We ran DFT-r2SCAN on trigonal Tl2SiF6 (thallium hexafluorosilicate) (space group P-3m1) and found that its theoretical density is 6.63 g/cm^3 and its E_coh is 4.44 eV atom⁻¹. Experiment gives Tl2SiF6 (Fm-3m) a density of 5.72 g/cm³.

We ran r2SCAN+rVV10, against HSE06's band edges on the H interstitial in rhombohedral Sn3Ca4Te7 (space group R-3m) and found that its deepest defect level measured from the nearest band edge is 0.17 eV, its donor ionization energy is 0.72 eV, its acceptor level above the VBM is 0.17 eV and its ΔE_form(H_i, q = +1) at the VBM is 1.70 eV.

We ran RPBE on an orthorhombic AlRuLa(101) slab (space group Pnma) and found that its ΔE_N (RPBE) is -0.73 eV.

When orthorhombic HfO2 (hafnium oxide) (space group Pbcn) is calculated with DFT-r2SCAN, the mean atomic volume is 12.2 Å^3/atom. In experiments on HfO2 (P21/c), the volume is 11.53 Å³/atom (diffraction).